First-principles data

When PbGe₃Se₄ (#160) is calculated with hybrid DFT (HSE06), the computed bandgap is 0.73 eV.

When CuC₃N₇H₄ (#2) is calculated with hybrid DFT (HSE06), the computed bandgap is 2.49 eV.

When CuSn4S8 (F-43m) is calculated with DFT (r2SCAN), the computed bandgap is 0.00 eV.

We ran DFT (r2SCAN) on Sc₂HfS₄ (#65) and found that its computed bandgap is 0.00 eV.

When PbFCl-type strontium chlorofluoride is calculated with G0W0 with spin-orbit coupling, the computed bandgap is 9.20 eV.

When CuIn32As7P24 (Cmm2) is calculated with hybrid DFT (HSE06), the computed bandgap is 0.74 eV.

We ran hybrid DFT (HSE06) on HoMoO4Br (C2/m) (remark: 4f levels left out) and found that its computed bandgap is 2.53 eV.

When MnSn₈Ge₁₅O₄₈ (#1) is calculated with hybrid DFT (HSE06), the computed bandgap is 2.86 eV.

When Cu₂FeSiSe₄ (#121) is calculated with hybrid DFT (HSE06), the computed bandgap is 2.06 eV.

When Ca₂RhCu₂ (#71) is calculated with DFT (r2SCAN), the computed bandgap is 0.00 eV.

When α-bismuth niobate is calculated with hybrid DFT (HSE06), the computed bandgap is 4.31 eV. In experiments on it, the optical gap is 3.08 eV (at an unstated temperature, by diffuse reflectance, on a polycrystal).

We ran evGW0 on Li₂MgCdP₂ (#115) and found that its computed bandgap is 2.45 eV.